Computed values

compound; symmetry; system; method; result; experiment
rock-salt lithium iodide; -; at a pressure of 3 GPa; B3LYP; calculated smallest direct gap 6.315 eV; LiI (rock salt, Fm-3m) at ambient pressure: band gap = 6.1 eV (mostly low-temperature values)
RuNiCu; P3m1; -; r2SCAN; calculated band gap 0.0 eV; -
NiAgSe2S2; P2/m; -; PBE; calculated band gap 0.0 eV; -
Ba3NiSi2O8; C2/c; -; PBE+U; net magnetic moment 0.1 μB per atom; -
Co2SmGe2; I4/mmm; -1.6% equibiaxial strain in (001); PBEsol; net magnetic moment 1.2 μB per atom; -
Bi2O2Se; I4/mmm; -4.5% uniaxial strain along [001]; PBEsol; lowest optical phonon at the zone centre (negative if imaginary) 58.52 cm⁻¹; -
strontium hafnate (SrHfO3); R3m; -; PET-MAD-S 1.6+D3(BJ) (machine-learned potential); lowest optical phonon at the zone centre (negative if imaginary) 25.54 cm⁻¹; -
omega-phase titanium; -; -; LDA; calculated band gap 0.0 eV; Ti (P63/mmc): band gap = 0 eV (a metal, no gap)
AlNaCs2H6; Fm-3m; -; PBEsol; "lattice constant a 8.464 Å; density 3.525 g/cm³; mean distance to the nearest neighbour 2.101 Å"; -
Zn2FeRu; P4/mmm; at a pressure of 6 GPa; PW91; calculated band gap 0.0 eV; -
zinc-blende indium phosphide; F-43m; -; HSE06@PBE; calculated band gap 1.4 eV; band gap = 1.3 eV (sphalerite)
Al2EuSi2; P-3m1; -; PBE; volume 21 Å³ per atom; volume = 21.98 Å³/atom (293 K, diffraction)